formula; space group; case; theory; remark; cell volume per atom [Å³ per atom]; experiment
hafnium silicate; R-3m; -; SevenNet-0 (machine-learned potential); -; 9.5; HfSiO4 (I41/amd): volume = 10.73 Å³/atom (diffraction)
Ga2SeS; P-6m2; -; PBEsol+D3; -; 22.4; -
lead zirconium titanium oxide Pb3ZrTi2O9; Pmm2; +1.5% uniaxial strain along [100]; MACE-MPA-0 (machine-learned potential); doubtful: it relaxed to a cell whose proportions differ from the given one's by over 8%; 14.7; -
Cs3BiSbI9; P3m1; -; PBEsol; -; 45.8; -
manganese platinum telluride MnPtTe2; Imm2; +2.4% biaxial strain in the (001) plane; PET-OMat-S (machine-learned potential); -; 22.7; -
Ir-Pt compound IrPt2; Immm; -; PBE; -; 15.2; -
HfP; Fm-3m; -; r2SCAN; -; 17.7; -
magnesium cadmium zinc oxide Mg2CdZn3O6; Cm; -; PBEsol; -; 12.5; -
lanthanum zinc carbide LaZn3C2; P6/mmm; -; PBE; -; 14.0; -
B2 CoAl; Pm-3m; -0.5% biaxial strain in the (110) plane; PET-MAD-S 1.6 (machine-learned potential); -; 11.1; -
low cristobalite (silica); -; +3.6% biaxial strain in the (001) plane; non-SCC DFTB (tight binding); -; 14.7; unstrained SiO2 (P41212): volume = 14.35 Å³/atom (diffraction)
barium calcium titanium oxide BaCaTi2O6; P4mm; -; rigid-ion Morse (force field); doubtful; 12.1; -